Calculated properties

Within PBEsol, Al3Ga3WO12 in R3, #146 (external pressure of 9 GPa) is found to have a computed energy gap of 3.15 eV. Within PBEsol, CrTe2 in Pa-3, #205 (ferromagnetic) is found to have a computed energy gap of 0.00 eV. S in P3_121, #152 was studied in LDA (remark: doubtful: it relaxed to a cell whose proportions differ from the given one's by over 8%), where its computed energy gap equals 1.21 eV. When S (Fddd) is measured, the band gap is 2.65 eV (direct). Within LDA, ordered Mg0.6Zn0.4O in I4/mmm, #139 (external pressure of 10 GPa) is found to have a computed energy gap of 2.78 eV. Within HSEsol, MnI2 in C2/m, #12 is found to have a computed energy gap of 3.27 eV. In the lab, MnI2 (P-3m1) shows a band gap of 4.4 eV (film, 1 layer, scanning tunnelling microscopy and spectroscopy). A sheet of ZrSSe (+0.8% biaxial strain in its plane) was studied in PBEsol, where its computed energy gap equals 0.67 eV. Rb2Se in P6_3/mmc, #194 (external pressure of 0.5 GPa) was studied in PBEsol, where its computed energy gap equals 1.48 eV. Within PBEsol+U, delafossite CuInO2 in R-3m, #166 ((0001)-plane biaxial strain: -3%, cell clamped out of plane) is found to have a computed energy gap of 0.82 eV. Within PBEsol+U, ordered Mg0.4Zn0.6O in R3m, #160 is found to have a computed energy gap of 1.65 eV. In the lab, Mg0.4Zn0.6O (alloy, wurtzite, P63mc) shows an optical gap of 4.35 eV (film, 298 K, approximate, excitonic absorption edge, barrier layers, optical transmittance). Within GW (G₀W₀@PBE), 1T-SnSe2 in P-3m1, #164 is found to have a computed energy gap of 0.80 eV. When SnSe2 (P-3m1) is measured, the band gap is 1.0 eV (CdI2 type (C6), indirect). Ga2AlP3 in P3m1 (+1% biaxial strain in the (0001) plane) was studied in PBE+D3(BJ)+SOC, where its computed energy gap equals 1.55 eV. Within HSE03, ordered Hf0.5Ti0.5MoO4 in Pm, #6 (external pressure of 8 GPa) is found to have a computed energy gap of 0.00 eV. Within PBE0, ScGe2SbTe5 in P3m1, #156 (+1% (0001) biaxial strain) is found to have a computed energy gap of 1.24 eV. Within HSE06, AgBi2S3Br in P2_1/m, #11 is found to have a computed energy gap of 1.32 eV. InSe in R3m (+1.5% biaxial strain in the (0001) plane, other dimensions held) was studied in B3LYP, where its computed energy gap equals 1.01 eV. As measured, unstrained InSe (rhombohedral, R3m) has a band gap of 1.32 eV (indirect). Within PBE+U, AuSbO2 in R-3m, #166 is found to have a computed energy gap of 0.00 eV.